DFT results

Formula; Space group; System; Method; Remark; Result; observed
trigonal CuAl2; No. 164; substitutional Zn on the Al site (Zn_Al), 1 in 18; GGA-PBEsol; -; N(E) within ~0.4 eV of EF 0.274 states/eV per atom; -
monoclinic ordered Sn0.5Ge0.5Se2; No. 12; -; PBE+D3(BJ); doubtful; N(E) within ~0.4 eV of EF 0.219 states/eV per atom; -
trigonal ordered W0.5Mo0.5N; No. 156; substitutional In on the Mo site (In_Mo), 1 in 9; GGA-PBEsol; -; N(E) within ~0.4 eV of EF 0.572 states/eV per atom; -
trigonal SnSi5; No. 164; -; vdW-DF-C09; -; N(E) within ~0.4 eV of EF 0.098 states/eV per atom; -
MnPtSb; F-43m; neutral Sb interstitial, 24-atom cell; GGA-PBE; -; "N(E) within ~0.4 eV of EF 0.381 states/eV per atom; spin polarization ratio near the Fermi energy 10.31 %; net spin magnetisation per cell 33.32 Bohr magnetons; highest spin moment of any atom 3.969 Bohr magnetons"; -
trigonal Pd2TiTe4Se2; No. 156; substitutional P on the Te site (P_Te) (site 1 of 4), 1 in 16; PBE+D3(BJ); -; N(E) within ~0.4 eV of EF 0.464 states/eV per atom; -
L10 NiFe; P4/mmm; Pt substituting for Fe, 1 in 16; GGA-PBEsol; -; "N(E) within ~0.4 eV of EF 0.807 states/eV per atom; spin polarization ratio near the Fermi energy -30.87 %; net spin magnetisation per cell 49.35 Bohr magnetons; highest spin moment of any atom 2.628 Bohr magnetons"; -
tetragonal SnCuO2; No. 129; substitutional Li on the Cu site (Li_Cu), 25% Li; optB88-vdW; -; N(E) within ~0.4 eV of EF 0.266 states/eV per atom; -
orthorhombic TaTiSi4; No. 22; substitutional Mo on the Ti site (Mo_Ti), 1 in 6; revPBE; -; N(E) within ~0.4 eV of EF 0.323 states/eV per atom; -
TaNb3C4; Pmm2; Mo substituting for Ta, 1 in 4; r²SCAN; -; N(E) within ~0.4 eV of EF 0.226 states/eV per atom; -
HfCoNiSi2; I-4m2; -; GGA-PBEsol; -; "N(E) within ~0.4 eV of EF 0.627 states/eV per atom; spin polarization ratio near the Fermi energy -1.10 %; highest spin moment of any atom 0.485 Bohr magnetons"; -
Co2NiSi6; Immm; neutral Si-on-Co antisite, 36-atom cell; GGA-PBE; -; N(E) within ~0.4 eV of EF 0.256 states/eV per atom; -
HfZr3N4; Pm-3m; -; MS2; -; "N(E) within ~0.4 eV of EF 0.315 states/eV per atom; mixing enthalpy with respect to Fm-3m ZrN and Fm-3m HfN 4.042 meV/atom"; -
cubic AgLi3; No. 225; neutral Ag-on-Li antisite defect (Ag_Li) (next to 8 Li), 32-atom cell; LAK; -; N(E) within ~0.4 eV of EF 0.337 states/eV per atom; -
L11 PtCo; No. 166; -; r²SCAN; -; "N(E) within ~0.4 eV of EF 0.894 states/eV per atom; spin polarization ratio near the Fermi energy -65.45 %; highest spin moment of any atom 2.087 Bohr magnetons"; PtCo (P4/mmm): ordered moment 1.7 μB (for Co, on a powder)
rhombohedral InBiAsSb; No. 160; -; GGA-PBE; -; N(E) within ~0.4 eV of EF 0.555 states/eV per atom; -
orthorhombic ordered Ta0.5Nb0.5Al3; No. 65; under -0.75% of biaxial strain in the (010) plane ({001} on the underlying tetragonal axes); GGA-PBE; -; N(E) within ~0.4 eV of EF 0.163 states/eV per atom; -
cubic ordered Mo3Ga0.5Al0.5; No. 200; substitutional Cd on the Ga site (Cd_Ga), 1 in 4; PW91; -; N(E) within ~0.4 eV of EF 0.448 states/eV per atom; -
tetragonal V5S4; No. 87; -; r²SCAN+rVV10; -; N(E) within ~0.4 eV of EF 0.593 states/eV per atom; -
L12 Ni3Mn; -; substitutional Co on the Mn site (Co_Mn), 1 in 8; GGA-PBEsol; doubtful: the average over energy may be far from the value at the Fermi level itself, and can even change the other way; "N(E) within ~0.4 eV of EF 1.098 states/eV per atom; spin polarization ratio near the Fermi energy -14.83 %"; -
orthorhombic NbZr2CN2; No. 44; substitutional O on the N site (O_N) (site 1 of 2), 10% O; GGA-PBEsol; -; N(E) within ~0.4 eV of EF 0.351 states/eV per atom; -
monoclinic ordered Sn0.1Ge0.7Si0.2; No. 8; neutral Ge-on-Sn antisite defect (Ge_Sn), 40-atom cell; GGA-PBE; -; N(E) within ~0.4 eV of EF 0.054 states/eV per atom; -
hexagonal ScMg3; No. 194; -; r²SCAN+rVV10; doubtful; N(E) within ~0.4 eV of EF 0.738 states/eV per atom; -
hexagonal MoNbS2Se2; No. 187; neutral missing Mo atom (V_Mo), 24-atom cell; GFN1-xTB (tight binding); doubtful: it relaxed to a cell whose proportions differ from the given one's by over 8%; N(E) within ~0.4 eV of EF 0.830 states/eV per atom; -